DFT results

1. RhCo3Ni2 in No. 38: LDA (remark: doubtful: it includes the strain energy of another functional's geometry) formation energy 0.1 eV/atom
2. MnAgGa2 in No. 123: MS-B86bl density of states within about 0.2 eV of the Fermi level 0.361 states/eV per atom, mean Fermi velocity 4.901 10⁵ m/s, spin polarisation near the Fermi level 22.48 %, largest spin moment on one atom 2.399 μB
3. TaCo5Al4 in No. 123: PET-OMat-S (machine-learned potential) lowest optical phonon at the zone centre (negative if imaginary) 79.60 cm⁻¹
4. Mn5FeCo4 in P4/mmm: PBEsol transverse speed of sound in a polycrystal 3.639 km/s, elastic Debye temperature 543.4 K
5. Ga2BAs3 in Cmc21: SevenNet-l3i5 (machine-learned potential) volume 20 Å³/atom
6. scandium aluminate in No. 148: PBEsol elastic Debye temperature 771.4 K
7. manganese disulfide in No. 164: MVS magnetic moment 1.0 μB/atom
8. AlB2-type niobium diboride in No. 191, +4.5% [1-100]/[11-20] shear strain: PET-OMAD-S (machine-learned potential) energy relative to the unstrained cell 12.30 meV/atom, shear stress 9.618 GPa
9. Nb4Zn3 in No. 191: PET-OMAD-S (machine-learned potential) lowest optical phonon at the zone centre (negative if imaginary) 123.1 cm⁻¹
10. Cs3SO4H in P-43m: HSE06 volume 24 Å³/atom
11. SmIn2O4Cl in No. 123, same cell size and shape as SmBi2O4Cl: HSE06 magnetic moment 0.6 μB/atom
12. VSiC2 in P3m1, +1% uniaxial strain along [11-20], other dimensions held: r2SCAN mean distance to the nearest neighbour 1.905 Å, shortest distance from V to its first shell of neighbours 1.910 Å, longest distance from V to its first shell of neighbours 2.042 Å
13. Pt2NiCu9 in No. 65, +4.5% isotropic strain within the (001) plane: r2SCAN volume 12 Å³/atom
14. Ta4SnC2Se in No. 187: r2SCAN lattice constant a 3.344 Å, lattice constant c 12.64 Å, density 12.83 g/cm³, mean distance to the nearest neighbour 2.364 Å
15. La3RhPd2Ga3 in No. 189: PET-OMAD-S (machine-learned potential) volume 21 Å³/atom
16. AuCu3-type USn3: PBEsol (remark: not the ground state) volume 23 Å³/atom [measured: volume 24.75 Å³/atom (diffraction)]
17. ordered GeTe0.5Se0.5 in No. 123, uniaxial strain ∥ [110]: +1%: r²SCAN+rVV10 volume 24 Å³/atom
18. In2Ga2BAs5 in No. 160: r2SCAN lattice constant a 4.022 Å, lattice constant c 49.81 Å, density 5.387 g/cm³, mean distance to the nearest neighbour 2.384 Å
19. BaAg2TlSe4 in I-42m: MS0 density of states within about 0.2 eV of the Fermi level 0.246 states/eV per atom
20. aluminum monoxide in No. 44, -1% isotropic strain within the (010) plane: PET-OMAD-S+D3(BJ) (machine-learned potential) energy relative to the unstrained cell 2.224 meV/atom, mean in-plane stress, positive in tension -2.456 GPa
21. VPt3Se4Te4 in P3m1, spins alternating (10-10) planes: r²SCAN+D3(BJ) density of states within about 0.4 eV of the Fermi level 0.360 states/eV per atom, largest spin moment on one atom 1.759 μB, energy relative to the ferromagnetic start -2.38 meV per V atom
22. Hf3MnPd12 in No. 123: r2SCAN lattice constant a 3.967 Å, lattice constant c 15.84 Å, density 12.44 g/cm³, mean distance to the nearest neighbour 2.778 Å, shortest distance from Hf to its first shell of neighbours 2.742 Å, longest distance from Hf to its first shell of neighbours 2.869 Å
23. MnRu2Li in No. 166, under 9 GPa: PBEsol lattice constant a 4.011 Å, lattice constant c 9.806 Å, density 9.629 g/cm³, mean distance to the nearest neighbour 2.451 Å, shortest distance from Mn to its first shell of neighbours 2.451 Å, longest distance from Mn to its first shell of neighbours 2.456 Å
24. YAlO3 in Pnma: r2SCAN electron effective mass 1.82 m_e